Simulation summary

| compound | symmetry | case | method | remark | result | expt. |
|---|---|---|---|---|---|---|
| monoclinic Al2 As3 Ga1 In3 Sb3 | Pm | 2:2 superlattice | DFT-PBEsol | - | mass density 5.135 g/cm^3; mean nearest-neighbour distance 2.570 Å; cell length a 8.723 Å; unit-cell edge length b 4.317 Å; unit-cell parameter c 18.18 Å; lattice angle β of the conventional cell 90.02 deg | - |
| Be1 C1 S1 Si1 | - | freestanding sheet, 180°-twisted bilayer, S-on-S stacking | PBE+D3 | - | near-Fermi-level density of states (DOS, window half-width ≈ 0.2 eV) 0.085 states/eV per atom; interlayer binding energy of the bilayer 0.368 J m⁻² | - |
| S2 Ti1 | - | freestanding sheet, bilayer, parallel stacking, S above subsurface S | vdW-DF-cx | - | interlayer binding energy of the bilayer 0.423 J m⁻² | - |
| WC-type TaC | P-6m2 | - | BLYP | - | average volume per atom 12 A^3/atom | TaC (Fm-3m): volume 11.04 Å³/atom (diffraction) |
| zinc-blende GaSb | - | - | revPBE | - | empirical Vickers hardness estimate 4.214 GPa; polycrystalline P-wave velocity 3.924 km s⁻¹; isotropic aggregate V_S 2.319 km s⁻¹; Debye temperature (elastic) 244.4 K | microindentation hardness 4.48 GPa, longitudinal speed of sound 4.3 km/s, transverse speed of sound 2.52 km/s, Debye temperature 265 K |
| tetragonal Al2 La1 O6 Sb1 | P4/mmm | 1:1 superlattice | mBJ | doubtful | harmonic average of the effective mass of holes over crystal directions 0.858 m_0 | - |
| Ga1 Te1 | - | freestanding sheet, 2L, θ = 180°, Te-over-hollow registry | DFT (LDA) | - | IP 5.0 eV | - |
| trigonal Al1 In2 Sb3 | P3m1 | - | DFT-r2SCAN | - | calculated band gap 0.3 eV | - |
| CdHgZn2Te4 | P3m1 | 2 + 2 superlattice | DFT-PBEsol | - | ΔH_f -0.3 eV/atom | - |
| In2 S3 | - | freestanding sheet, double layer, interlayer rotation 180°, S at the In top site | PBE+D3(BJ) | - | electron affinity χ 5.9 eV | - |
| orthorhombic Ir1 Ni1 | Pmmm | 3:3 superlattice | PET-OMat-S (machine-learned potential) | - | bulk modulus 259 GPa | - |
| trigonal Ga1 Li1 Se2 | P-3m1 | - | DFT-PBEsol | - | harmonic average of the effective mass of holes over crystal directions 0.397 m_0; maximum zone-centre phonon frequency ω_max of the modelled cell 324.9 1/cm | - |
| rhombohedral Cu1 Nb1 O3 | R-3c | - | DFT (LDA) | - | cell length a 5.104 Å; unit-cell parameter c 14.18 Å; mass density 6.368 g/cm^3; mean nearest-neighbour distance 1.938 Å; average nearest-neighbor distance around Nb (CN = 6) 1.990 Å | - |
| AgCuIn2S4 | I-4 | - | AM05 | - | average volume per atom 23 A^3/atom | - |
| Ba4BiSb | I4mm | 1 + 1 superlattice | WC | - | average volume per atom 42 A^3/atom | - |
| orthorhombic Ca1 Rb1 Te3 Y1 | Cmcm | - | DFT-PBE | - | ΔH_f -1.3 eV/atom | - |
| trigonal Pb2 S1 Se1 | P3m1 | - | DFT-PBE | - | harmonic average of the effective mass of holes over crystal directions 0.401 m_0 | - |
| Ga1 S3 Sc1 | - | freestanding sheet | SCAN | doubtful | electron affinity χ 3.8 eV | - |
| Ga1 In1 S2 | - | freestanding sheet, parallel-stacked bilayer, S on top of S | PBE+D3(BJ) | - | interlayer binding energy of the bilayer 0.188 J m⁻² | - |
| Bi2 Te3 | - | freestanding sheet, 180°-twisted bilayer, Te-on-Te stacking | PBE+D3(BJ) | - | calculated band gap 0.8 eV | - |
| orthorhombic Cu2 In1 Sb1 | Pmn2_1 | - | DFT (LDA) | - | ΔH_f 0.0 eV/atom | - |
| tetragonal Ge2 Mo1 Si2 W1 | P4mm | 1:1 superlattice | SevenNet-l3i5 (machine-learned potential) | - | isotropic shear modulus μ (Hill approximation) 92.39 GPa; VRH-averaged elastic modulus E 242.0 GPa | - |
| orthorhombic Hf2 K1 La1 O6 | Pmm2 | - | DFT-PBEsol | - | average volume per atom 14 A^3/atom | - |
| monoclinic Al1 As1 Sc1 Ta1 | Pm | - | SCAN | doubtful: it includes the strain energy of another functional's geometry | ΔH_f -0.5 eV/atom | - |